First-principles data

| Crystal | Symmetry | System | Functional | Remark | Result | experiment |
|---|---|---|---|---|---|---|
| R-Nb2O5 | C2/m | (311) facet | DFT (r2SCAN) | - | ionization potential 8.87 eV | Nb2O5 (phase not stated): ionisation energy = 7.79 eV |
| Sn2TlSe3 | P-3m1 | (0001) facet | r2SCAN+rVV10 | - | surface energy σ 0.36 J/m^2 | - |
| GaMg2PN4 | Pmn21 | temperature: 300 | hybrid DFT (HSE06) | - | highest principal lattice thermal conductivity at 300 K from the Peierls–Boltzmann equation with the HSE06 hybrid functional 51.74 W/m·K; average isotopically pure lattice thermal conductivity at 300 K (BTE, HSE06) 46.07 W/m·K; fraction of the scattering of heat-carrying phonons arising from four-phonon (4ph) processes in an HSE06 Boltzmann transport calculation at 300 K 1.8 %; Λ at κ_cum/κL = 0.5 (HSE06 phonon BTE, 300 K) 225.3 nm; HSE06 lattice thermal conductivity in the a direction at 300 K from the phonon BTE 48.23 W/m·K; bb component of the lattice thermal conductivity tensor at 300 K (BTE with HSE06 force constants) 33.76 W/m·K | - |
| CuBSeS | I212121 | - | a fit to the RPA's screening (on r2SCAN's bands) | - | range-separation parameter of the model dielectric function 1.35 Å⁻¹ | - |
| Zn3Ni12Hf | Im-3m | wavelength: 633, thickness: 10 | DFT (PBEsol) | - | CIE 1976 colour parameter b* 3; chroma √(a*² + b*²) 3; total solar absorptance of a smooth, flat surface 35 %; visible light transmittance of a film 10 nm thick 19 %; hyperbolic window width ΔE 0.00 eV; reflectance contrast between polarisations at 633 nm 0 points | - |
| RhNb8Si2Sb4 | I-42m | - | DFT (r2SCAN) | - | heat of formation -0.54 eV/atom | - |
| InSe | Pnnm | - | r2SCAN+rVV10 | - | magnetization M 0.00 μB/atom | - |
| SnTi9O20 | C2/m | - | r2SCAN with independent particles and HSE06's gap, at 589 nm | - | birefringence at 589 nm (if below the direct band gap) 0.204; refractive index at 589 nm (for photon energies below the direct gap) 2.47 | - |
| AcNiZn2 | Pnma | - | DFT (r2SCAN) | - | ratio of the two largest principal plasma energies (smaller/larger) 0.85; total solar absorptance of a smooth, flat surface 37 %; visible light transmittance of a film 10 nm thick 24 %; plasmonic figure of merit −ε′/ε″ at 300 nm 0.343; reflectance at 300 nm 45 %; reflectance contrast between polarisations at 300 nm 6 points | - |
| In5Se5Br | Pmn21 | - | r2SCAN+rVV10 | - | V/N 26.8 Å3/atom | volume = 26.48 Å³/atom (diffraction) |
| VNiO4 | C2/m | - | DFT (r2SCAN) | - | phonon mean-free-path at a normalised accumulated thermal conductivity of 0.5 at 300 K (Peierls–Boltzmann equation, r²SCAN) 43.5 nm; 4-phonon to total scattering rate ratio for heat-carrying modes (phonon BTE, r2SCAN, 300 K) 7.8 % | - |
| Cu3Ti2 | P4/nmm | (100) facet | r2SCAN+rVV10 | - | work function Φ 3.96 eV | - |
| Mg2OSe | Pmmn | - | DFT (r2SCAN) | - | largest eigenvalue of κ_lat (r2SCAN, phonon BTE, T = 300 K) 11.10 W/m·K; lattice thermal conductivity enhancement on isotopic purification at 300 K (r2SCAN) 3.03 % | - |
| InNiSb | F-43m | - | DFT (LDA) | - | calculated band gap 0.00 eV | - |
| Ag2TeO3 | P21/c | - | DFT (r2SCAN) | - | magnetization M 0.00 μB/atom | - |
| chalcopyrite MgSiAs2 | - | - | hybrid DFT (HSE06) | - | calculated smallest direct band-gap energy Eg,dir 1.81 eV; calculated Eg^SOC 1.76 eV | band gap = 1.83 eV |
| Al4Ta2Sc | I4/mmm | - | DFT (r2SCAN) | - | shear modulus G 90 GPa; Young modulus 221 GPa | - |
| Cu4KSb2 | R-3m | - | r2SCAN+rVV10 | - | heat of formation -0.16 eV/atom | - |
| SnHf3O8 | P1 | - | hybrid DFT (HSE06) | - | calculated smallest direct band-gap energy Eg,dir 5.37 eV; calculated Eg^SOC 5.35 eV | - |
| Ta3VRu2 | Cmmm | - | DFT (r2SCAN) | - | density ρ 14.15 g/cm3; energy relative to the most stable decomposition products -9 meV per atom; cohesive energy Ec 7.25 eV/atom; total DOS at the Fermi energy 0.45 per eV per atom | - |
| ordered MgTe0.8S0.2 | I-4 | temperature: 300 | Boltzmann equation in PET-MAD, on a structure that the potential relaxed and DFT didn't | - | mean phonon thermal conductivity κph at 300 K from the Peierls-Boltzmann equation with a learned interatomic potential 9.61 W/m·K; lattice thermal conductivity (LTC) along the highest-LTC direction, MLFF-based BTE, 300 K 9.94 W/m·K; phonon thermal conductivity κph in the direction where it is lowest, from the Boltzmann equation with an ML potential at 300 K 8.95 W/m·K; lattice thermal conductivity anisotropy ratio κ_max/κ_min at 300 K (BTE, machine-learned potential) 1.11; MLIP-BTE average κ_lat at 300 K with no isotope scattering 9.99 W/m·K; average phonon broadening relative to mode frequency at 300 K from the BTE with a machine-learning force field 0.80 % | - |
| Hg2Ge2AsP3 | C2 | - | DFT (r2SCAN) | - | heat of formation 0.00 eV/atom | - |
| Zn2CdTe3 | Cc | start: r²SCAN | GW (G0W0 from r2SCAN) | - | calculated band gap 2.31 eV | - |
| Ba3SiO | Pnma | (121) facet | DFT (r2SCAN) | perhaps lowered by a distortion | surface energy σ 0.49 J/m^2 | - |
| Y2Zr5O13 | P1 | no spin | hybrid DFT (HSE06) | - | heat of formation -3.63 eV/atom | - |
| HoBr2F | P63/mmc | - | r2SCAN+rVV10 | - | heat of formation -2.96 eV/atom | - |
| LiNb2O5 | Cmcm | - | r2SCANh | - | V/N 12.5 Å3/atom | - |
| GaCu8 | I4/mmm | - | r2SCAN with the coupling to phonons | - | γ (r2SCAN) 7.33 mJ/(mol K²) | - |
| In2CuSe4 | Fd-3m | - | r2SCAN+rVV10 | - | reflectance contrast between polarisations at 633 nm 0 points; mean interband contribution to Im ε between 800 and 2500 nm 6.2; ⟨σ_abs⟩/V over the 700–1350 nm band for a small sphere in H₂O 17.32 μm² per μm³; ⟨σ_abs⟩/V over the 400–700 nm band for a small sphere in H₂O 4.7 μm² per μm³ | - |
| ordered Mg0.5Hg0.5Se | I-42d | - | DD-RSH-CAM with spin-orbit coupling | - | calculated energy by which the lowest direct gap exceeds the band gap with the DD-RSH-CAM functional 0.00 eV | - |
| HgLiPO4 | P-421m | - | DFT (r2SCAN) | - | incompressibility 87 GPa | - |
| Ho2Pt2O7 | Fd-3m | - | DFT (r2SCAN) | - | largest eigenvalue of κ_lat (r2SCAN, phonon BTE, T = 300 K) 17.19 W/m·K | - |